{"compound": "tetragonal palladium (Pd)", "space_group": "I4/mmm", "method": "MACE-MPA-0 (machine-learned potential)", "atomic volume [A^3/atom]": 15.8, "observed": "Pd (Fm-3m): volume 14.71 Å³/atom (diffraction)"}
{"compound": "Pd8GeSi7", "space_group": "Pm", "method": "PBEsol", "DOS near E_F (about ±0.4 eV) [states/eV per atom]": 0.278}
{"compound": "monoclinic Y3In2Al2GaN8", "space_group": "Cm", "system": "+2.4% strain along the [100] axis, no transverse cell relaxation", "method": "PBEsol", "calculated band gap [eV]": 1.18}
{"compound": "orthorhombic IrRhAl", "space_group": "Pmmm", "method": "PBEsol", "atomic volume [A^3/atom]": 16.4}
{"compound": "cubic LiMg2Zn", "space_group": "Fm-3m", "method": "r²SCAN", "density ρ [g/cm³]": 2.837, "average distance from each atom to its closest neighbor [Å]": 2.843, "a [Å]": 6.567, "avg. NN distance at the Zn site (8 neighbors) [Å]": 2.843}
{"compound": "tetragonal In2GaAlP4", "space_group": "P-4m2", "system": "+1% biaxial strain parallel to (001), zero out-of-plane strain", "method": "LDA", "hole effective mass m_h* harmonically averaged over directions [m_0]": 0.184}
{"compound": "hexagonal magnesium diiodide (MgI2)", "space_group": "P63mc", "method": "LDA", "calculated band gap [eV]": 3.17}
{"compound": "AuCu5Sn4Bi2", "space_group": "Cm", "system": "-2.25% biaxial strain in the (001) plane, other dimensions held", "method": "r²SCAN", "DOS near E_F (about ±0.4 eV) [states/eV per atom]": 0.353, "mean in-plane stress σ_∥ (positive = tensile) [GPa]": -4.999}
{"compound": "trigonal In4SeS3", "space_group": "P3m1", "method": "GW (G0W0@PBE)", "calculated E_g (direct) [eV]": 1.293}
{"compound": "orthorhombic FeNiGe2", "space_group": "Pmc21", "system": "biaxial ε_∥ = -2.25%, (001) plane", "method": "PBE", "magnetization M [μB per atom]": 0.27}
{"compound": "silicon monophosphide (SiP)", "system": "nanosheet, in-plane ε_xx = ε_yy = -2%", "method": "LAK", "remark": "doubtful", "effective mass of electrons [m_0]": 0.57}
{"compound": "CsCl-type RuSi", "space_group": "Pm-3m", "method": "MACE-MPA-0 (machine-learned potential)", "energy difference ΔE with respect to the P213 phase [meV/atom]": 15.32}
{"compound": "KRb3Ni2O4", "space_group": "Amm2", "system": "-2.4% biaxial strain in the (001) plane", "method": "PBE", "longest O bond length in the first coordination shell [Å]": 1.703, "strain perpendicular to the (001) plane [%]": 1.474}
{"compound": "monoclinic HfWO5", "space_group": "Cc", "method": "vdW-DF", "effective mass of electrons [m_0]": 2.34}
{"compound": "hexagonal CaGa2P2", "space_group": "P63/mmc", "system": "biaxial ε_∥ = +1.6%, (0001) plane", "method": "PBE", "atomic volume [A^3/atom]": 22.0}
{"compound": "tetragonal InNaO", "space_group": "P4/mmm", "method": "SevenNet-0 (machine-learned potential)", "G_H [GPa]": 25.90, "VRH Young's modulus [GPa]": 64.73, "elastic constant C11 [GPa]": 59.70, "elastic constant C12 [GPa]": 26.88, "elastic constant C13 [GPa]": 16.66, "elastic constant C33 [GPa]": 180.1}
{"compound": "CoNiSi4", "space_group": "R-3m", "system": "+0.5% uniaxial strain along [1-100]", "method": "PBEsol", "atomic volume [A^3/atom]": 12.7}
{"compound": "monoclinic Ge2Bi2Te5", "space_group": "Cm", "system": "biaxial ε_∥ = +2%, (010) plane", "method": "PET-OMAD-S (machine-learned potential)", "atomic volume [A^3/atom]": 32.5}
{"compound": "rhombohedral sodium hydrogen fluoride (NaHF2)", "space_group": "R-3m", "method": "PBEsol", "total (electronic + ionic) dielectric constant": 4.5}
{"compound": "tetragonal AlInP2", "space_group": "P4/mmm", "method": "rVV10", "atomic volume [A^3/atom]": 19.5}
{"compound": "tetragonal Rb2Na2OBr2", "space_group": "I4/mmm", "method": "PBE+D3(BJ)", "remark": "doubtful", "hole effective mass m_h* harmonically averaged over directions [m_0]": 1.264}
{"compound": "rhombohedral Ge9Si", "space_group": "R3m", "system": "biaxial ε_∥ = -1.5%, (0001) plane", "method": "Tersoff (force field)", "strain energy per atom [meV/atom]": 6.077, "mean in-plane stress σ_∥ (positive = tensile) [GPa]": -2.966}
{"compound": "tetragonal B5P2As2Sb", "space_group": "I-4m2", "method": "PET-OMAD-S+D3(BJ) (machine-learned potential)", "remark": "without LO-TO splitting", "top zone-centre optical mode [1/cm]": 759}
{"compound": "monoclinic LiAgN2O4", "space_group": "Cm", "method": "PBE", "ΔH_f [eV per atom]": -0.52}
{"compound": "tetragonal AgMo3", "space_group": "P4/mmm", "method": "EAM (force field)", "remark": "doubtful: it relaxed to a cell whose proportions differ from the given one's by over 8%", "elastic constant C44 [GPa]": 103.0, "ν (Hill average)": 0.305, "v_L (polycrystal) [km s⁻¹]": 5.747, "polycrystalline shear wave velocity [km s⁻¹]": 3.046, "elastic Debye temperature θ_D [K]": 400.6}
{"compound": "trigonal HfSn3S7Se", "space_group": "P3m1", "system": "under 4.5 GPa", "method": "rev-vdW-DF2", "calculated band gap [eV]": 0.47}
{"compound": "tetragonal MgAs2O6", "space_group": "P42/mnm", "method": "PBE", "calculated E_g (direct) [eV]": 0.541}
{"compound": "monoclinic Fe2P3O10", "space_group": "P21/m", "method": "r²SCAN", "magnetization M [μB per atom]": 0.00}
{"compound": "rhombohedral Au2In3Sb", "space_group": "R3m", "system": "biaxial ε_∥ = -0.75%, (0001) plane", "method": "PET-OMAD-S (machine-learned potential)", "strain energy per atom [meV/atom]": 0.506, "mean in-plane stress σ_∥ (positive = tensile) [GPa]": -0.470}
{"compound": "monoclinic LaScBr4Cl2", "space_group": "Pm", "method": "SCAN", "effective mass of electrons [m_0]": 1.96}
{"compound": "tetragonal Pb2TeS", "space_group": "P4/mmm", "method": "SCAN", "atomic volume [A^3/atom]": 30.6}
{"compound": "monoclinic tantalum(V) oxide (Ta2O5)", "space_group": "Cm", "system": "shear strain of +4.5% between the [010] and [001] directions", "method": "PBEsol", "strain energy per atom [meV/atom]": 5.068, "σ_shear [GPa]": 2.785}